First-principles data

| Formula | Symmetry | Case | Theory | Remark | Result | expt. |
|---|---|---|---|---|---|---|
| La$_{4}$InSnPb$_{4}$ | P4/m | - | SevenNet-0 (machine-learned potential) | without LO-TO splitting | top optical phonon 110 cm⁻¹ | - |
| molybdenum diselenide | - | 2D form, +1% in-plane biaxial strain | LDA | - | ionization potential 5.61 eV | - |
| SnGeSi$_{4}$O$_{12}$ | C2 | under 4 GPa pressure | PET-OMat-S+D3(BJ) (machine-learned potential) | - | volume 12.3 Å³ per atom | - |
| pyrochlore indium germanate | - | (110) in-plane biaxial strain of +1% | r2SCAN | - | mean electron mass 0.22 electron masses | - |
| YSc2N3 | P21/m | - | PET-OMAD-S (machine-learned potential) | - | volume 12.2 Å³ per atom | - |
| GeSi2N4 | Pm | +1.6% biaxial strain in the (001) plane | GFN1-xTB (tight binding) | - | hole mass (harmonic mean over directions) 1.931 m_e; energy relative to the unstrained cell 5.035 meV/atom; mean in-plane stress, positive in tension 4.284 GPa | - |
| columbite titanium dioxide | - | (010) in-plane biaxial strain of +0.5% | GFN1-xTB (tight binding) | - | calculated band gap 2.02 eV | TiO2 (Pbcn): optical gap = 3.18 eV (nanostructure, roughly, taken as an indirect gap, at an unstated temperature, by EELS and diffuse reflectance, on a nanocrystalline powder) |
| marcasite FeS2 | Pnnm | -0.8% uniaxial strain along [001] | LDA | - | lowest optical phonon at the zone centre (negative if imaginary) 213.6 cm⁻¹ | - |
| CoAg$_{2}$Al$_{5}$ | P-3m1 | under uniaxial strain of -0.8% in the [0001] direction | PBE | - | mean transverse strain 0.239 % | - |
| ZnCdSi$_{2}$O$_{6}$ | Cm | (010) in-plane biaxial strain of +1.5% | HSE06@PBE | - | calculated band gap 2.87 eV | - |
| SmTiFe$_{5}$Co$_{6}$ | Imm2 | - | PBE | - | volume 12.9 Å³ per atom | - |
| Ru$_{2}$CoNiSi$_{8}$ | C2/m | (001) in-plane biaxial strain of +2% | PBE | - | longest distance from Si to its first shell of neighbours 2.944 Å; strain normal to the (001) plane -2.048 % | - |
| RuNiGe$_{2}$ | P4/mmm | (001) in-plane biaxial strain of +3% | WC | without LO-TO splitting | top optical phonon 255 cm⁻¹ | - |
| Ga$_{2}$CS | R3m | under uniaxial strain of -1% in the [0001] direction | PBE | - | mean transverse strain 0.117 % | - |
| MoReS$_{4}$ | P-6m2 | - | LDA | - | net moment 0.00 μB per atom | - |
| Ge$_{3}$Si$_{5}$ | Cm | under 2 GPa pressure | LDA | - | volume 20.2 Å³ per atom | - |